Tl3AsS4 (space group Pnma) by hybrid DFT (HSE06) → lattice parameter a 9.223 Å, b lattice parameter 11.137 Å, c 9.307 Å [experimental value: a = 8.894, b = 10.855, c = 9.079 Å (diffraction, on the paper's own axes)]
KV2O4(IO3)3 (space group Ima2) by PBE+D3 → atomic volume 14.9 Å3/atom [experimental value: volume 15.30 Å³/atom (293 K, diffraction)]
Li2Pd3B (space group P4332) by MS2 → formation energy per atom -0.38 eV atom⁻¹
half-Heusler HfCoSb by revPBE → c<sub>33</sub> 261 GPa, c<sub>44</sub> 70.9 GPa, c<sub>66</sub> 70.9 GPa
sillenite Bi<sub>12</sub>GeO<sub>20</sub>, single point on the r2SCAN geometry by r2SCANh → calculated minimum direct band gap 3.95 eV
Na<sub>3</sub>Li(SO<sub>4</sub>)<sub>2</sub>·6H<sub>2</sub>O (space group R3c) by vdW-DF3-opt2 → c<sub>33</sub> 58.8 GPa, c<sub>44</sub> 15.0 GPa, c<sub>66</sub> 17.9 GPa
layered LiVO<sub>2</sub> (space group R-3m) by revPBE+D3 → formation energy per atom -2.25 eV atom⁻¹
K2NiF4-type Ba<sub>2</sub>ZrS<sub>4</sub> by B3LYP → calculated E<sub>g</sub> 1.89 eV